First-principles data

Task: estimate the PET-OMat-S (machine-learned potential) result for cubic NiPtCu6 (#225).
Answer: bulk modulus K 157 GPa

Q: What does PBEsol give for orthorhombic TiWRu3Ni3 (#25) (+3% biaxial strain in the (100) plane)?
A: The density of electronic states g(E) within roughly 0.2 eV on either side of the Fermi level is 0.970 states/eV per atom, the E(ε) − E(0) is 18.99 meV atom⁻¹ and the avg. in-plane stress (+ = tension) is 7.200 GPa.

Task: estimate the r2SCAN result for hexagonal Zn4InGaO7 (#194) (+2.4% biaxial strain in the (0001) plane, other dimensions held).
Answer: electron band mass 0.19 m_e

Experimentally, unstrained AlTaO4 (C2/m) has a volume of 11.73 Å³/atom (diffraction).
Task: estimate the PBE result for AlTaO4 (C2/m) (+1.5% biaxial strain in the (001) plane).
Answer: average volume per atom 12.4 Å^3/atom

Q: What does PBEsol give for monoclinic In2YAl3N6 (#8) (-1% biaxial strain in the (001) plane)?
A: The average volume per atom is 12.9 Å^3/atom.

Q: What does PET-OMAD-S+D3(BJ) (machine-learned potential) give for hexagonal Ga2TeSe (#186) (remark: without LO-TO splitting)?
A: The highest Γ-point phonon frequency is 296 1/cm.

Experimentally, Cs2TeCl6 (Fm-3m) has a = 10.47 Å (K2PtCl6 type (J1_1)) and a density of 3.5 g/cm³ (K2PtCl6 type, 298 K, pycnometry in CCl4).
Task: estimate the r2SCAN result for vacancy-ordered double perovskite Cs2TeCl6 (Fm-3m).
Answer: lattice parameter a 10.57 Å, density ρ 3.406 g/cc, average nearest-neighbor distance 2.820 Å, shortest Cs nearest-neighbour distance 3.739 Å and maximum first-shell bond length around cesium 3.739 Å

Q: What does r2SCAN give for orthorhombic Ga4PAs3 (#25)?
A: The average volume per atom is 22.1 Å^3/atom.

Q: What does PW91 give for CsMgCl3 (R-3m)?
A: The hole conductivity effective mass (directional harmonic mean) is 1.662 m_e.

Q: What does r2SCAN give for a nanosheet of TiSe2 (+0.5% biaxial strain in its plane) (remark: doubtful)?
A: The work function Φ is 5.42 eV.

Task: estimate the r2SCAN result for trigonal CrCdSTe (#156).
Answer: net magnetic moment μ 0.96 μB per atom

Task: estimate the rVV10 result for tetragonal AuInO2 (#123).
Answer: average volume per atom 15.5 Å^3/atom